DFT results

r2SCAN0 predicts that tetragonal SnHfSrBaO6 (P4/nmm, #129) has a calculated smallest direct gap of 5.494 eV. mBJ predicts that LiAg7O4 (C2/m) has a calculated smallest direct gap of 0.949 eV. HSE06@PBE predicts that tetragonal AlIn2P2Sb (I-4m2, #119) (+1.5% (001) biaxial strain, out-of-plane dimension fixed) has a calculated smallest direct gap of 0.753 eV. DFT (PBE) gives beta-PbF2 a calculated smallest direct gap of 4.495 eV. When PbF2 (Fm-3m) is measured, the band gap is 5.84 eV (298 K, reflectance). HSEsol gives orthorhombic ZrSiO4 (Cmmm, #65) a calculated smallest direct gap of 3.089 eV. HSE06@PBE predicts that orthorhombic GeSi2O6 (C222, #21) (ε_biax = -1.5% in the (001) plane) has a calculated smallest direct gap of 6.593 eV. HSE06@PBE gives orthorhombic ordered Sn0.5Si0.5O2 (Cmmm, #65) (+1.6% (100) biaxial strain, out-of-plane dimension fixed) a calculated smallest direct gap of 3.268 eV. DFT (PBE) predicts that monoclinic Zn2As2O7 (C2/m, #12) (ε_biax = -1.2% in the (010) plane) has a calculated smallest direct gap of 2.169 eV. mBJ predicts that tetragonal GeHf5N8 (I-4, #82) has a calculated smallest direct gap of 3.023 eV. rVV10 gives HfZr3SSe7 (P3m1) (remark: doubtful: the gap is so narrow that the bands may be crossed or inverted) a calculated smallest direct gap of 0.814 eV. HSE06@PBE predicts that Bi4O4Cl3Br (Amm2) (+3% biaxial strain in the (001) plane) has a calculated smallest direct gap of 3.287 eV. r2SCAN meta-GGA gives tetragonal TiZrCa2O6 (I4/m, #87) a calculated smallest direct gap of 3.409 eV. DFT-LDA predicts that monoclinic ordered MoS0.25Se1.75 (Pm, #6) (+1.5% (001) biaxial strain, out-of-plane dimension fixed) has a calculated smallest direct gap of 1.136 eV. HSE06@PBE predicts that monoclinic Al2GaInN4 (Cm, #8) (ε_biax = +1.6% in the (001) plane) has a calculated smallest direct gap of 2.847 eV. GFN1-xTB (tight binding) gives rhombohedral HfGeSi4N8 (R3m, #160) a calculated smallest direct gap of 1.843 eV. HSE06@PBE gives α-cristobalite SiO2 (P4_12_12, #92) (-1% strain applied along the [110] axis) a calculated smallest direct gap of 7.347 eV. Measurements on unstrained SiO2 (P42/mnm) find an optical gap of 8.75 eV (single crystal, 290 K, optical absorption threshold).